DFT results

| crystal | space group | system | method | remark | result | measured |
|---|---|---|---|---|---|---|
| intermetallic TiRuAl2 | F-43m | neutral Al-site vacancy (V_Al) (next to 4 Al and 4 Ti), 32-atom cell | DFT-HSE06 | - | calculated widest gap near the Fermi level 0.768 eV; calculated gap between filled and empty levels 0.000 eV | - |
| orthorhombic perovskite LaMnO3 | - | neutral La-site vacancy (V_La), 40-atom cell | DFT-r2SCAN | - | calculated widest gap near the Fermi level 0.247 eV; calculated gap between filled and empty levels 0.000 eV | undoped LaMnO3 (perovskite, Pnma): band gap 1.1 eV (optical measurements) |
| Cd5ZnO6 | C2/m | H substituting for O (site 1 of 2), 1 in 18 | DFT (LDA) | - | calculated widest gap near the Fermi level 0.615 eV; calculated gap between filled and empty levels 0.000 eV | Cd5ZnO6 (alloy, Fm-3m): optical gap 2.88 eV (film, optical absorption) |
| Cs4O5Sb2 | Cm | neutral O-site vacancy (V_O) (3-fold site), 44-atom cell | DD-RSH-CAM | - | calculated widest gap near the Fermi level 3.647 eV; calculated gap between filled and empty levels 3.647 eV | - |
| magnesium gadolinium aluminum sulfide MgGd3AlS7 | P63 | neutral native S interstitial (S_i), 24-atom cell | HISS | - | calculated widest gap near the Fermi level 2.953 eV; calculated gap between filled and empty levels 2.953 eV; net spin moment of the cell 42 μB; largest spin moment on one atom 7.014 μB | - |
| double perovskite Cl6Cs2NaSb | - | neutral Cs-site vacancy (V_Cs), 30-atom cell | DFT-r2SCAN | - | calculated widest gap near the Fermi level 3.118 eV; calculated gap between filled and empty levels 0.000 eV | - |
| ordered LiMg0.5Zn0.5N | R3m | neutral Zn-on-N antisite (Zn_N) (next to 4 Li, 3 Mg and 1 Zn), 24-atom cell | DFT-PBEsol | doubtful | calculated widest gap near the Fermi level 0.779 eV | - |
| ordered Ge0.5625Si0.4375 | R3m | - | vdW-DF3-opt1 | - | calculated widest gap near the Fermi level 0.353 eV; calculated gap between filled and empty levels 0.353 eV | - |
| uranium palladium sulfide UPd2S4 | C2/c | - | DFT-PBEsol | doubtful: the moment doesn't fit the electron count, so bands are partly filled on this k-mesh | calculated widest gap near the Fermi level 0.355 eV; calculated gap between filled and empty levels 0.000 eV | - |
| ordered W0.75Mo0.25Se0.75Te1.25 | P3m1 | Sc replacing W (Sc_W) (next to 6 Se), 1 in 9 | DFT-HSE06 | - | calculated widest gap near the Fermi level 0.228 eV; calculated gap between filled and empty levels 0.000 eV | - |
| ordered MoS0.25Se0.75Te | P1 | neutral Te-site vacancy (V_Te) (site 4 of 4), 24-atom cell | SCAN+rVV10 | - | calculated widest gap near the Fermi level 0.372 eV; calculated gap between filled and empty levels 0.372 eV | - |
| sodium gold titanium telluride NaAu3TiTe4 | P-43m | Se replacing Te (Se_Te), 12.5% Se | DFT-HSE06 | - | calculated widest gap near the Fermi level 1.236 eV; calculated gap between filled and empty levels 1.236 eV | - |
| rock-salt NY | - | vanadium replacing Y, 1 in 16 | DFT-HSE06 | - | calculated widest gap near the Fermi level 1.333 eV; calculated gap between filled and empty levels 0.000 eV | undoped NY (Fm-3m): band gap 1.5 eV |
| Al2Cs2O9P2 | P-1 | Ga replacing Al (Ga_Al), 1 in 4 | DFT-HSE06 | - | calculated widest gap near the Fermi level 6.509 eV; calculated gap between filled and empty levels 6.509 eV | - |
| GeS2 | I-42d | Te substituting for S, 1 in 32 | AK13 | - | calculated widest gap near the Fermi level 2.671 eV; calculated gap between filled and empty levels 2.671 eV | undoped GeS2 (phase not stated): band gap 3.4 eV |
| Cd4Zn2S3Se3 | Cm | neutral Se vacancy (site 1 of 3), 36-atom cell | DFT-HSE06 | - | calculated widest gap near the Fermi level 2.524 eV; calculated gap between filled and empty levels 2.524 eV | - |
| cadmium indium oxide Cd3In2O6 | R3m | Mg replacing In (Mg_In) (5-fold site), 1 in 6 | DSH | - | calculated widest gap near the Fermi level 1.137 eV; calculated gap between filled and empty levels 0.000 eV | - |
| akimotoite (MgO3Si) | - | Re replacing Mg (Re_Mg), 1 in 14 | DFT-HSE06 | - | calculated widest gap near the Fermi level 3.669 eV; calculated gap between filled and empty levels 2.169 eV; net spin moment of the cell 1 μB | undoped MgO3Si (enstatite, Pbca): band gap 8.8 eV (300 K, normal-incidence specular reflectance) |
| francium manganese antimonide FrMnSb | P4/nmm | Ge replacing Sb (Ge_Sb), 1 in 8 | r2SCAN+rVV10 | - | calculated widest gap near the Fermi level 0.622 eV; calculated gap between filled and empty levels 0.000 eV | - |
| FrLiWO4 | I-4 | - | LAK | - | calculated widest gap near the Fermi level 4.591 eV; calculated gap between filled and empty levels 4.591 eV | - |
| Ga7P4As3 | Cm | neutral As-on-Ga antisite (site 7 of 7), 42-atom cell | r2SCAN+D3(BJ) | - | calculated widest gap near the Fermi level 0.488 eV; calculated gap between filled and empty levels 0.488 eV | - |
| rubidium phosphide Rb2P3 | Fmmm | neutral Rb-site vacancy (V_Rb) (10-fold site), 30-atom cell | r2SCAN+D3(BJ)-ATM | doubtful: the moment doesn't fit the electron count, so bands are partly filled on this k-mesh | calculated widest gap near the Fermi level 0.856 eV; calculated gap between filled and empty levels 0.000 eV | - |
| ordered HfSnS2.5Se1.5 | P3m1 | - | HSE06+D3(BJ) | - | calculated widest gap near the Fermi level 1.336 eV; calculated gap between filled and empty levels 1.336 eV | - |
| Cs2InF5 | P4/mmm | neutral F vacancy (5-fold site), 32-atom cell | DFT (LDA) | - | calculated widest gap near the Fermi level 3.452 eV; calculated gap between filled and empty levels 0.408 eV | - |
| Al2AsGa4Sb5 | P1 | In replacing Ga (In_Ga) (next to 4 Sb), 1 in 12 | DD-PBE0 | - | calculated widest gap near the Fermi level 0.774 eV; calculated gap between filled and empty levels 0.774 eV | - |
| Y6UO12 | R-3 | neutral Y vacancy, 38-atom cell | LDA+U | - | calculated widest gap near the Fermi level 2.595 eV; calculated gap between filled and empty levels 0.000 eV | - |
| Pb7S2Se2Te3 | P-1 | - | LAK | - | calculated widest gap near the Fermi level 0.976 eV; calculated gap between filled and empty levels 0.976 eV | - |
| ordered W0.25Mo0.75S0.5Te1.5 | Pmm2 | neutral S-on-Te antisite (S_Te) (site 1 of 3), 24-atom cell | DFT-HSE06 | - | calculated widest gap near the Fermi level 0.953 eV; calculated gap between filled and empty levels 0.953 eV | - |
| strontium tantalum nitride Sr2TaN3 | C2/c | P replacing N (P_N) (site 1 of 4), 1 in 12 | DFT (LDA) | - | calculated widest gap near the Fermi level 2.041 eV; calculated gap between filled and empty levels 2.041 eV | - |
| F5GeSb | P1 | As replacing Sb (As_Sb) (site 2 of 2), 1 in 4 | RS-DDH | - | calculated widest gap near the Fermi level 6.933 eV; calculated gap between filled and empty levels 6.933 eV | - |
| CdAl4P4Se | R3m | Sb substituting for Se, 1 in 4 | rev-vdW-DF2 | doubtful: the moment doesn't fit the electron count, so bands are partly filled on this k-mesh | calculated widest gap near the Fermi level 0.438 eV; calculated gap between filled and empty levels 0.000 eV | - |
| potassium lanthanum titanium oxide KLaTi2O6 | Imm2 | - | DD-RSH-CAM | - | calculated widest gap near the Fermi level 4.427 eV; calculated gap between filled and empty levels 4.427 eV | - |